First-principles data

## cubic BiPdF₆ (Fm3̄m)
r²SCAN results
volume per atom: 19.1 Å^3/atom

## tetragonal Ca₂PdSn₈ (P4/mmm)
r²SCAN results
volume per atom: 25.7 Å^3/atom

## ZnGeTeO6 (P-31c)
r²SCAN results
volume per atom: 10.8 Å^3/atom

## tetragonal Co₂TiIn (P4/mmm)
r²SCAN results
volume per atom: 14.2 Å^3/atom

## orthorhombic BaYFeO₄ (Pnma)
r2SCAN+U results
volume per atom: 13.8 Å^3/atom
expt.: volume 13.70 Å³/atom (295 K, diffraction)

## tetragonal Ca₂CuAu₃Zn₄ (P4̄m2)
r²SCAN results
volume per atom: 19.2 Å^3/atom

## tetragonal Sc₃Pt₄Zn (P4/mmm)
r²SCAN results
volume per atom: 16.8 Å^3/atom

## tetragonal Ti₄CrRh₃ (P4/mmm)
r²SCAN results
volume per atom: 14.5 Å^3/atom